{"compound": "Y5Ir3", "space_group": "No. 9", "method": "hybrid DFT (HSE06)", "DOS near EF (about ±0.4 eV) [states/eV per atom]": 0.555}
{"compound": "epsilon-In2S3(10-10)", "system": "5.7 Å film", "method": "hybrid DFT (HSE06)", "conduction band minimum below the vacuum level [eV]": 4.26}
{"compound": "V3CrSnTe8", "space_group": "No. 160", "method": "optPBE-vdW", "DOS near EF (about ±0.4 eV) [states/eV per atom]": 0.448, "spin polarisation in the vicinity of the Fermi level [%]": 61.98, "largest on-site spin moment [μ_B]": 3.061}
{"compound": "TiNb2Mo3", "space_group": "P4/mmm", "system": "(101) surface, 12.0 Å film", "method": "DFT (r2SCAN)", "E_vac − EF [eV]": 3.62}
{"compound": "CoCrP2(010)", "space_group": "No. 11", "system": "10.7 Å film", "method": "MS-B86bl", "DOS near EF (about ±0.2 eV) [states/eV per atom]": 0.523, "spin polarisation in the vicinity of the Fermi level [%]": -13.10, "largest on-site spin moment [μ_B]": 1.934}
{"compound": "Co3NiSiGe", "space_group": "No. 31", "system": "Ni(Co)⁰ (next to 5 Co, 3 Ge, 3 Ni and 2 Si), 24-atom cell", "method": "r2SCAN+rVV10", "DOS near EF (about ±0.4 eV) [states/eV per atom]": 0.532, "spin polarisation in the vicinity of the Fermi level [%]": -28.70, "net magnetic moment of the simulation cell (spin only) [μ_B]": 10.26, "largest on-site spin moment [μ_B]": 1.187}
{"compound": "Ir2In3(0001)", "space_group": "No. 164", "system": "16.5 Å film", "method": "DFT (r2SCAN)", "calculated band gap Eg [eV]": 0.00}
{"compound": "RbAu2PSe4(001)", "space_group": "No. 23", "system": "13.1 Å film", "method": "DFT-LDA", "ionization potential (IP) [eV]": 5.11}
{"compound": "Cs2BaCd2O4", "space_group": "C2/m", "method": "DFT (PBEsol)", "formation energy per atom [eV/atom]": -1.48}
{"compound": "In2AlTe4", "space_group": "No. 121", "system": "V(Te)⁰, 28-atom cell", "method": "optB88-vdW", "DOS near EF (about ±0.4 eV) [states/eV per atom]": 0.263}
{"compound": "ordered AlP0.4Sb0.6(11-20)", "space_group": "No. 160", "system": "8.3 Å film", "method": "DFT (r2SCAN)", "surface energy [J/m^2]": 0.61}
{"compound": "Bi2Pd(110)", "space_group": "No. 225", "system": "11.9 Å film", "method": "DFT (r2SCAN)", "mean NN distance [Å]": 2.866, "film thickness (nucleus to nucleus) [Å]": 9.604, "minimum atomic pair distance r_min [Å]": 2.769}
{"compound": "Pd16AgAu", "space_group": "No. 12", "method": "PET-MAD-S 1.6 (machine-learned potential)", "transverse elastic wave velocity in the polycrystal [km s⁻¹]": 1.780, "ΘD (elastic) [K]": 241.6}
{"compound": "pyrochlore In2Si2O7", "system": "Li(Si), 1 in 8", "method": "DFT (r2SCAN)", "lattice parameter a [Å]": 9.520, "mean dopant–neighbour distance over the 6 closest atoms [Å]": 2.066, "atomic volume change ΔΩ/Ω0 [%]": 2.769}
{"compound": "Ca6YSe8", "space_group": "I4/mmm", "system": "Hf substituting for Ca, 1 in 12", "method": "rev-vdW-DF2", "DOS near EF (about ±0.4 eV) [states/eV per atom]": 0.006}
{"compound": "RuSnSe", "space_group": "No. 14", "method": "MS1", "DOS near EF (about ±0.4 eV) [states/eV per atom]": 0.705}
{"compound": "MgY2Cu2(100)", "space_group": "No. 127", "system": "11.4 Å film", "method": "DFT-LDA", "remark": "doubtful", "DOS near EF (about ±0.2 eV) [states/eV per atom]": 0.869}
{"compound": "CaHf2Ir2", "space_group": "I4/mmm", "system": "(100) surface, 4.4 Å film", "method": "hybrid DFT (HSE06)", "E_vac − EF [eV]": 3.19}
{"compound": "ordered KAlSe0.5S1.5", "space_group": "No. 1", "method": "DFT (PBEsol)", "cell volume per atom [Å^3/atom]": 27.0}
{"compound": "Pt2PdZn4", "space_group": "No. 139", "system": "Zn(Pt)⁰, 28-atom cell, from the pure elements", "method": "DFT (r2SCAN)", "formation energy [eV]": 1.46}
{"compound": "Zr2ZnN", "space_group": "No. 166", "system": "Hf(Zr), 1 in 14", "method": "DFT (PBEsol)", "substitutional energy [eV]": 0.04}
{"compound": "KTbS2", "space_group": "R-3m", "system": "(11-20) surface, 8.0 Å film", "method": "hybrid DFT (HSE06)", "magnetization M [μB per atom]": 1.50}
{"compound": "Hf2VS3Se3", "space_group": "No. 8", "method": "HSE06+D3(BJ)", "magnetization M [μB per atom]": 0.11}
{"compound": "MoRh4", "space_group": "No. 139", "method": "hybrid DFT (HSE06)", "calculated band gap Eg [eV]": 0.00}
{"compound": "ordered PbS0.75Se0.25(100)", "space_group": "No. 59", "system": "10.5 Å film", "method": "HSE12", "ionization potential (IP) [eV]": 4.63}
{"compound": "fcc Au", "system": "Na(Au), 1 in 27", "method": "AM05", "remark": "doubtful: it includes the strain energy of another functional's geometry", "substitutional energy [eV]": -0.53}
{"compound": "NiAs-type BaO", "space_group": "P63/mmc", "system": "Lu substituting for Ba, 12.5% Lu", "method": "DFT (PBEsol)", "remark": "doubtful", "calculated largest spacing between adjacent energy levels near the Fermi level [eV]": 2.472, "measured": "undoped BaO (Fm-3m): band gap = 3.95 eV"}
{"compound": "W2MoAl8", "space_group": "No. 12", "system": "Hg(Al) (next to 7 Al and 5 W), 1 in 24", "method": "SevenNet-0 (machine-learned potential)", "remark": "doubtful: it relaxed to a cell whose proportions differ from the given one's by over 8%", "substitutional energy [eV]": 1.50}
{"compound": "MnTa2F12", "space_group": "P-1", "method": "rVV10", "remark": "doubtful", "CBM effective mass [m_0]": 3.34}
{"compound": "ordered Cd0.5Hg0.5Se0.25Te0.75", "space_group": "No. 115", "method": "DFT-LDA", "elastic stiffness constant C33 [GPa]": 58.39, "elastic stiffness constant C44 [GPa]": 21.11, "VRH Poisson's ratio": 0.361}
{"compound": "Cu2AlBSe4", "space_group": "No. 82", "method": "r2SCAN+D3(BJ)", "harmonic mean of the directional hole effective masses [m_0]": 0.530}
{"compound": "half-Heusler GdPdBi", "method": "hybrid DFT (HSE06)", "largest on-site spin moment [μ_B]": 7.079}